Crystal  Symmetry  Case  Theory  Remark  Highest phonon wavenumber at q = 0 (without LO–TO splitting) [cm^-1]  experimental value
Zr2GeSiS2  P-4m2, #115  +0.8% biaxial strain in the (001) plane  PET-OMat-S (machine-learned potential)  without LO-TO splitting  307  -
B32 LiCd  -  -  DFT (PBEsol)  without LO-TO splitting  334  -
BaSrTe2O6  Pm, #6  -  DFT-LDA  without LO-TO splitting  743  -
In4Se3S  P3m1, #156  -  PBE+D3(BJ)  without LO-TO splitting  258  -
wurtzite indium mononitride  -  +1.5% biaxial strain in the (0001) plane  GFN1-xTB (tight binding)  without LO-TO splitting  423  InN (F-43m): highest zone-centre phonon = 457 cm⁻¹ (film, Raman scattering)
FeCoPdNi  Pmmm  -  PET-OMat-S (machine-learned potential)  without LO-TO splitting  255  -
Sn2Pd  I4/mmm, #139  -  rev-vdW-DF2  without LO-TO splitting  122  -
Sn2GeSi  R3m, #160  at 1.5 GPa  PET-OMAD-S (machine-learned potential)  without LO-TO splitting  366  -
columbite titanium(IV) oxide  -  -  SevenNet-l3i5+D3(BJ) (machine-learned potential)  without LO-TO splitting  790  TiO2 (rutile, P42/mnm): highest zone-centre phonon = 826 cm⁻¹ (B2g, highest Raman-active mode)
trinickel boride (Ni3B)  R-3c, #167  -  SevenNet-0 (machine-learned potential)  without LO-TO splitting  598  -
CdMg4S4Te  R3m, #160  -  PET-OMat-S (machine-learned potential)  without LO-TO splitting  369  -
Ti4CN3  Pm-3m  -  DFT (PBEsol)  without LO-TO splitting  624  -
AuCu3Sn4  P2/m, #10  -  MACE-MPA-0 (machine-learned potential)  without LO-TO splitting  205  -
α-cristobalite SiO2  P41212  -0.5% uniaxial strain along [001]  DFT (PBE)  without LO-TO splitting  1171  unstrained SiO2 (P41212): highest zone-centre phonon = 1196 cm⁻¹ (powder, infrared spectroscopy)
TiSi2O6  C2, #5  on the lattice of Si2GeO6  DFT (PBEsol)  without LO-TO splitting  1082  -
SnSiO4  Cmmm, #65  -  DFT (PBE)  without LO-TO splitting  807  -